Computed values

Formula; Space group; Case; Method; Remark; Result; observed
ZnMgO2; R-3m; -; PBE; -; calculated bandgap energy 2.90 eV; Mg0.5Zn0.5O (alloy): band gap 4.5 eV (film)
MoSiC2; P3m1; -; PBEsol; doubtful; N(E) within ~0.2 eV of EF 0.273 states/eV per atom; -
PbCsBr3; Pm-3m; at the lattice parameters of CsPbI3; r²SCAN; -; "mean distance to the closest neighbouring atom 3.437 angstrom; mean distance d_avg of the 2 nearest atoms from the Br site 3.174 angstrom"; -
rocksalt ScAs; -; -; MS2; -; N(E) within ~0.2 eV of EF 0.117 states/eV per atom; -
RhTe2; P-3m1; at the lattice parameters of NiTe2; PBE+D3(BJ); -; "N(E) within ~0.2 eV of EF 0.498 states/eV per atom; mean Fermi speed 7.315 10⁵ m/s; direction-averaged Drude plasma frequency 6.293 eV; ħω_p,ab 6.678 eV; intraband plasma frequency ωp (E ∥ c) 5.440 eV; direction-averaged ρλ 10.67 10⁻¹⁶ Ω m²"; -
CoPt; C2/m; -; MACE-MPA-0 (machine-learned potential); -; bulk modulus K 236 GPa; -
Hg3SeTe2; I-4m2; at the lattice parameters of Cd3SeTe2; PBEsol; -; bulk modulus K 49 GPa; -
zincblende ZnO; -; [001], [110] shear strain component = +5.4%; PBEsol; without LO-TO splitting; highest-frequency Γ mode without LO–TO splitting 389 cm⁻¹; unstrained ZnO (P63mc): highest zone-centre phonon 551.7 cm⁻¹ (single crystal, 10 K, inelastic neutron scattering)